tetragonal O4 Ti1 Zr1 [P-4m2], at a pressure of 12 GPa by hybrid DFT (HSE06) → theoretical minimum vertical band gap 4.045 eV [experiment: O4 Ti1 Zr1 (alloy, Pbcn) at ambient pressure: band gap 3.65 eV (diffuse reflectance at room temperature)]
zinc blende SiGe, +1.5% biaxial strain parallel to (001) by hybrid DFT (HSE06) → theoretical bandgap energy 0.93 eV [experiment: Si0.5Ge0.5 (alloy, amorphous): optical gap 1.45 eV (film, hydrogenated a-Si,Ge:H, about 50 at.% Ge, glow discharge, Tauc plot)]
Ce1 Te3, 2D sheet by MS2 (remark: doubtful) → workfunction 4.65 eV
rock salt MgO by PBE+U → Poisson's ratio (Hill) 0.189, longitudinal wave velocity of the polycrystalline aggregate 9.427 km s⁻¹, S-wave velocity of the polycrystalline material 5.835 km s⁻¹, Debye characteristic temperature from elastic data 900.8 K [experiment: Poisson's ratio 0.18 (298 K), longitudinal speed of sound 9.67 km/s (rock salt, 300 K, Hill average of single-crystal constants, ultrasonic pulse), transverse speed of sound 6.05 km/s (rock salt, polycrystal), Debye temperature 946 K (limit as T approaches 0 K)]
monoclinic Ag3 In2 Sn2 [C2/m] by DFT (LDA) → electronic DOS in a window of about ±0.2 eV centered on the Fermi energy 0.306 states/eV per atom
LuCoTeSe [P3m1] by DFT (LDA) → average volume per atom 18.9 A^3/atom
gamma-Ni by AM05 → average volume per atom 10.3 A^3/atom [experiment: volume 10.94 Å³/atom (293 K, diffraction)]
NbReSe4 [P-6m2] by r²SCAN+rVV10 (remark: doubtful: it includes the strain energy of another functional's geometry) → ΔEf -0.58 eV/atom
hexagonal Be3 F9 Na1 Ni1 [P-6c2] by PBE+U → average volume per atom 12.4 A^3/atom
hcp Mg [P63/mmc], at 8 GPa by MACE-MPA-0 (machine-learned potential) → lowest Γ-point phonon frequency excluding acoustic modes (imaginary reported as negative) 139.3 cm^-1
rhombohedral Ge2 Si1 Sn1 [R3m] by DFT (PBEsol) → average volume per atom 24.8 A^3/atom
orthorhombic K2 Nb1 O6 Sb1 [Pmm2] by DFT (PBEsol) → electron effective mass 0.25 m₀
SnZrS2 [R-3m] by DFT (LDA) → average volume per atom 21.2 A^3/atom
1T-SnSe2, -1% strain applied along the [1-100] axis by PBE+D3 → ΔE vs. the undeformed cell 0.786 meV per atom, uniaxial stress (tension positive) -0.895 GPa
In2GaAlN4 [Pc], +1.6% biaxial strain in the (001) plane by DFT (PBEsol) → ΔE vs. the undeformed cell 6.709 meV per atom, half-trace of the in-plane stress tensor (compression negative) 5.449 GPa
hexagonal Ge3 N8 Si3 [P-6], -2% strain applied along the [0001] axis by PET-OMat-S (machine-learned potential) → average volume per atom 11.5 A^3/atom